Simulation summary

crystal, symmetry, case, theory, result, measured
cubic rubidium sulfide, -, -0.8% (001) biaxial strain, PBE+D3(BJ), conduction-band effective mass 0.34 mₑ, -
D022 Ni₃Ta, -, -, EAM (force field), elastic stiffness c44 108.9 GPa; VRH Poisson's ratio 0.325; longitudinal sound velocity vl (polycrystalline) 5.172 km/s; isotropic aggregate VS 2.632 km/s; elastic Debye temperature θD 385.1 K, -
3R-calcium disilicide, "R3̄m, no. 166", -, optB88-vdW, volume per atom 22.7 Å³/atom, CaSi2 (P-3m1): volume 22.25 Å³/atom (diffraction)
VAlC₂, "R3̄m, no. 166", constrained to the AlNbC₂ lattice, r2SCAN, "density of states within about 0.2 eV of the Fermi energy 0.251 states/eV per atom; average electron speed at the Fermi level 4.782 10⁵ m/s; orientationally averaged unscreened plasma frequency 3.972 eV; unscreened plasma energy in the basal plane 3.977 eV; ħω_p,c 3.960 eV; direction-averaged resistivity scaling figure of merit (ρ0λ) 16.61 10⁻¹⁶ Ω m²", -
NbGe₃, "I4/mmm, no. 139", constrained to the NbGa₃ lattice, PBEsol, ab-plane ρ × λ 7.634 10⁻¹⁶ Ω m²; ρ0 × λ (∥ c) 7.011 10⁻¹⁶ Ω m², -
α-quartz silica, -, +2.4% axial strain in the [0001] direction, PBE+D3, computed Eg (direct) 6.062 eV, "unstrained SiO2 (P42/mnm): optical gap 8.75 eV (single crystal, 290 K, optical absorption threshold)"
NiMo₃, "Pm3̄m, no. 221", -, PBEsol, compression modulus 263 GPa, -
ordered Mg₀.₅Zn₀.₅O, "P3m1, no. 156", +3% axial strain in the [0001] direction, PBEsol+D3, ΔE vs. the undeformed cell 2.484 meV per atom; longitudinal stress in uniaxial tension (+) or compression (−) 2.625 GPa, -